compound & space group & system & method & volume [Å³/atom] & experiment \\
\hline
rhombohedral KNbO3 & R3m & - & LDA & 12 & KNbO3 (P4mm): volume 12.98 Å³/atom (diffraction) \\
wurtzite AlN & P63mc & - & LDA & 10 & volume 10.43 Å³/atom (diffraction) \\
AlB2-type ScB₂ & - & - & PBEsol & 10 & volume 10.08 Å³/atom (diffraction) \\
CaSnS₃ & Pnma & - & PET-OMat-S+D3(BJ) (machine-learned potential) & 22 & - \\
ZnPbP₂ & I4̄2d & +3% (001) biaxial strain & HSE06 & 25 & - \\
rock-salt InN & Fm-3m & - & LDA & 12 & InN (P63mc): volume 15.39 Å³/atom (diffraction) \\
NbCr7 & I4/mmm & - & PET-OMat-S (machine-learned potential) & 12 & - \\
ScCuS₂ & P4̄2₁m & - & r2SCAN+D3(BJ) & 17 & ScCuS2 (P3m1): volume 18.40 Å³/atom (diffraction) \\
Al6WO12 & R-3 & - & r²SCAN & 9 & - \\
ordered MgSn₀.₅Ge₀.₅As₁.₅P₀.₅ & P1 & - & PBEsol & 25 & - \\
ordered In₀.₄Al₀.₆P₀.₂As₀.₈ & I4̄m2 & under an applied pressure of 2 GPa & PBEsol & 24 & - \\
Ga5AlN6 & Cmmm & -2% biaxial strain in the (001) plane & MACE-MPA-0 (machine-learned potential) & 9 & - \\
In₂NAs & P4̄m2 & -1.6% (001) biaxial strain & PET-OMAD-S (machine-learned potential) & 21 & - \\
LiAgGa₂Se₄ & I4̄ & - & HISS & 24 & - \\
SrRh₂As₂ & I4/mmm & +2.4% uniaxial strain parallel to [001] & AM05 & 20 & - \\
CuAl₂Se₃Br & Cm & - & r²SCAN & 25 & - \\
Au₃Sn₆BiSb₂ & C2/m & +0.75% uniaxial strain parallel to [001] & PET-OMat-S (machine-learned potential) & 27 & - \\
Cs₂CuAuCl₆ & I4/mmm & - & r²SCAN & 28 & - \\
MgSO₄ & I4₁/amd & - & LDA & 10 & MgSO4 (Pnma): volume 11.35 Å³/atom (293 K, diffraction) \\
HfNbMn₂ & P4/mmm & - & PET-OMat-S (machine-learned potential) & 15 & - \\
Ta₂NbRu₆Pt₃ & C2/m & - & HSEsol & 14 & - \\
CuPt-ordered GaAlAs2 & R3m & - & PBEsol & 23 & - \\
TlKCl₂ & R3̄m & - & PET-OMAD-S (machine-learned potential) & 31 & - \\
CaYCuAg & F4̄3m & - & r²SCAN & 23 & - \\
BaAu2GaGe & F222 & - & HSE12s & 23 & - \\
ZrTi₅C₆ & P4/mmm & - & r²SCAN & 11 & - \\
full-Heusler MnCo₂Al & - & - & vdW-DF2 & 12 & - \\
Sn₃Ge₈Pb & P3m1 & -2.25% (112̄0) biaxial strain & rVV10 & 29 & - \\
ordered In₀.₂₅Ga₀.₇₅P₀.₇₅Sb₀.₂₅ & P3m1 & - & PET-OMat-S (machine-learned potential) & 24 & - \\
MgGePAs & I2₁2₁2₁ & - & PET-MAD-S 1.6 (machine-learned potential) & 23 & - \\
CsNbCl6 & R-3m & - & SCAN+rVV10 & 31 & - \\
Ba2HfSe4 & I4/mmm & - & OFR2 & 30 & - \\